| Crystal | Symmetry | System | Functional | Remark | Result | experiment |
|---|---|---|---|---|---|---|
| rhombohedral GeSi₇ | R3m | neutral hydrogen interstitial, 32-atom supercell, Ge-rich conditions | MACE-MPA-0 (machine-learned potential) | - | energy of formation 0.97 eV | - |
| cubic W₃Ag | Pm3̄m | (111) slab, d_slab = 4.6 Å | BLYP | - | DOS within ~0.2 eV of E_F 1.403 states/eV per atom | - |
| hexagonal close-packed Ni | - | (0001) slab, d_slab = 4.0 Å | vdW-DF-C09 | - | DOS within ~0.2 eV of E_F 1.912 states/eV per atom; spin polarization near the Fermi level -81.72 %; largest atomic spin magnetic moment 0.692 μ_B | - |
| rhombohedral MnCu | R3̄m | (101̄0) slab, d_slab = 5.6 Å | PET-MAD-S 1.6 (machine-learned potential) | - | specific surface energy 2.37 J/m2 | - |
| trigonal Mg₂CdZnO₄ | P3m1 | neutral zinc vacancy, calculated in a cell of 32 atoms | LDA | - | net spin magnetisation per cell 1.996 μ_B; largest atomic spin magnetic moment 0.427 μ_B | - |
| tetragonal SiC | I4̄m2 | indium substitutional on silicon, +0.5% (001) epitaxial strain, dopant fraction 1/16 | PBE | - | a 3.112 Å; lattice constant c 4.460 Å; ⟨d_NN⟩ (dopant site, 4-fold coordination) 2.147 Å; relative change in volume per atom 1.823 % | - |
| cubic MgO | Fm3̄m | - | PBE | - | calculated VBM–CBM gap 4.85 eV | band gap = 7.8 eV (magnesia) |
| monoclinic ThS₃ | P2₁/m | - | r²SCAN+D3(BJ) | - | G_H 18.56 GPa; Young's modulus (Voigt–Reuss–Hill average) 47.28 GPa; polycrystalline Poisson's ratio ν (Hill average) 0.274 | - |
| pyrite-type PdSb₂ | - | (001) slab, d_slab = 12.9 Å | PBEsol | - | specific surface energy 0.72 J/m2 | - |
| orthorhombic WMoSi₄ | Cmmm | (010) slab, d_slab = 7.8 Å | PBEsol | - | specific surface energy 2.66 J/m2 | - |
| SnGe3 | Fmm2 | neutral Sn-on-Ge antisite (next to 2 Ge and 2 Sn), 32-atom cell, Sn-rich | r2SCAN | - | energy of formation 0.41 eV | - |
| orthorhombic Ni₂GaAs | Pmn2₁ | (100) slab, d_slab = 6.9 Å | PBEsol | - | DOS within ~0.2 eV of E_F 0.547 states/eV per atom | - |
| GaSb | - | (110)-oriented slab, approximately 9 Å thick, with P on the outermost Sb sites | PBE | - | VBM depth below vacuum 4.88 eV | - |
| Pb2Bi2Te5 | Cm | (010) surface, 6.3 Å film | PBEsol | - | specific surface energy 0.16 J/m2 | - |
| wurtzite GaP | - | (101̄0) slab, d_slab = 6.6 Å | HSE06@PBE | - | calculated minimum direct band gap 2.411 eV | GaP (P63mc): band gap = 2.19 eV (nanostructure, film, 10 K, photoluminescence excitation) |
| trigonal SnSi₅C₆ | P3m1 | - | HSE06@PBE | - | calculated largest energy gap near the Fermi level 1.753 eV; calculated gap between the highest occupied and lowest unoccupied levels 1.753 eV | - |
| antifluorite Li2Te | Fm-3m | (111) surface, 11.3 Å film | PBEsol | - | VBM depth below vacuum 4.54 eV | - |
| C | - | silicon on a lattice site in a sheet, biaxial ε_∥ = +3.2%, doping level 1 in 32 | HSE03 | - | calculated largest energy gap near the Fermi level 0.280 eV; calculated gap between the highest occupied and lowest unoccupied levels 0.280 eV | - |
| Cs4Os8O23N | C2 | - | rVV10 | - | DOS within ~0.4 eV of E_F 0.543 states/eV per atom | - |
| tetragonal CuBiOTe | P4/nmm | (100) slab, d_slab = 4.0 Å | PET-OMat-S (machine-learned potential) | - | specific surface energy 0.25 J/m2 | - |
| hexagonal LaCl₃ | - | (0001) slab, d_slab = 4.3 Å | PBEsol | - | specific surface energy 0.18 J/m2 | - |
| orthorhombic AgAuF₄ | Fmmm | lead substitutional on silver, sublattice concentration 1/4 | PBEsol | - | substitution energy E_sub -2.87 eV | - |
| trigonal Cd₂ZnTe₃ | P3m1 | (112̄0) slab, d_slab = 9.1 Å | PBE | - | VBM depth below vacuum 5.29 eV | - |
| orthorhombic SnSi₄Ge₅ | Imm2 | - | PBE | - | a 4.043 Å; b 20.24 Å; lattice constant c 5.725 Å; theoretical density 4.212 g/cm^3; average nearest-neighbor distance 2.448 Å; mean separation ⟨d⟩ between germanium and its 4 closest neighbors 2.481 Å | - |
| cubic Al₃S₄ | Fd3̄m | neutral sulfur vacancy, 56-atom supercell, Al-rich conditions | AM05 | doubtful | energy of formation 0.64 eV | - |
| tetragonal Ga₄PAs₂Sb | P4̄2m | - | r2SCAN | - | Θ_D (elastic) 342.2 K | - |
| monoclinic La₅YO₉ | Cm | neutral lanthanum vacancy (site 1 of 5), calculated in a cell of 45 atoms | r2SCAN | - | net spin magnetisation per cell 3 μ_B; largest atomic spin magnetic moment 0.764 μ_B | - |
| simple cubic Se | Pm3̄m | - | MACE-MPA-0 (machine-learned potential) | - | V/N 23.5 Å3/atom | Se (P21/c): volume = 29.81 Å³/atom (299 K, diffraction) |
| rhombohedral AlF₃ | - | neutral aluminum self-interstitial, calculated in a cell of 32 atoms | r²SCAN0 | - | calculated largest energy gap near the Fermi level 5.134 eV; calculated gap between the highest occupied and lowest unoccupied levels 3.122 eV; net spin magnetisation per cell 1 μ_B; largest atomic spin magnetic moment 0.113 μ_B | undoped AlF3 (R-3c): band gap = 11.0 eV (approximate value) |
| alpha-LiGaO2 | R-3m | (11-20) surface, 7.2 Å film | HSE06@PBE | - | VBM depth below vacuum 7.07 eV | - |
| trigonal WMoSe₃Te | P3m1 | neutral tellurium-on-molybdenum antisite, 24-atom supercell, referenced to the pure elements | PBE+D3(BJ) | - | energy of formation 4.90 eV | - |
| monoclinic Hf₄GeSiN₈ | C2/m | - | SevenNet-l3i5 (machine-learned potential) | - | Θ_D (elastic) 406.8 K | - |